Calculated properties

When half-Heusler ZrCoSb is calculated with optB86b-vdW, the longitudinal elastic wave velocity is 5.55 km s⁻¹, the v_T is 3.15 km s⁻¹ and the Debye temperature (Θ_D) is 393 K. Experiment gives ZrCoSb (F-43m) a longitudinal speed of sound of 5.623 km/s, a transverse speed of sound of 3.134 km/s (quoted via Li et al. 2015) and a Debye temperature of 392 K (polycrystal, from elastic constants, from speeds of sound).